{"formula": "TiRhCoAl", "sg": "P4mm, No. 99", "xc": "PBEsol", "lowest ω_opt(Γ) (< 0 if imaginary) [cm^-1]": 162.8}
{"formula": "zinc-blende ZnSe", "sg": "F-43m, No. 216", "xc": "TPSS", "volume [Å3/atom]": 23.0, "experiment": "volume = 22.76 Å³/atom (diffraction)"}